Computed values

HSE12 predicts that the (0001) surface plane of rhombohedral bismuth(III) sulfide in #167 (12.4-Å-thick slab) has a theoretical band gap of 2.1 eV. Measurements on bulk Bi2S3 (orthorhombic, Pnma) find a band gap of 1.3 eV.

EAM (force field) predicts that triclinic Co2Pt3NiCuAu in #2 has a bulk modulus of 205 GPa.

rVV10 gives Hf2PSe2 in R-3m a density of states within about 0.4 eV of the Fermi level of 0.301 states/eV per atom.

HISS predicts that orthorhombic YMn4Si2 in #65 has a density of states within about 0.2 eV of the Fermi level of 0.378 states/eV per atom.

HSE gives a Mn(Fe) center in tetragonal potassium ferrite in #122 (1 out of 8) a lattice constant a of 5.692 Å, a lattice constant c of 7.757 Å, a mean distance from the doped site to its 4 nearest neighbours of 1.853 Å and a change in volume per atom of -1.376 %.

r²SCAN predicts that orthorhombic HfMo3 in #71 has a lattice constant a of 3.229 Å, a lattice constant b of 4.549 Å, a lattice constant c of 9.125 Å, a density of 11.55 g/cm³, a mean distance to the nearest neighbour of 2.733 Å and a mean distance from Hf to its 14 nearest neighbours of 2.981 Å.

r²SCAN gives tetragonal ScAg8 in #139 a density of states within about 0.2 eV of the Fermi level of 0.433 states/eV per atom.

r²SCAN predicts that the (101) surface plane of tetragonal VMoTaO6 in #113 (8.3-Å-thick slab) has a surface energy of 1.7 J/m2.